First-principles data

According to rVV10, a sheet of ZrS2 [R-3m] (3 layers) has a calculated electronic band gap of 1.04 eV. Measurements on bulk ZrS2 (1T, P-3m1) find a band gap of 1.7 eV.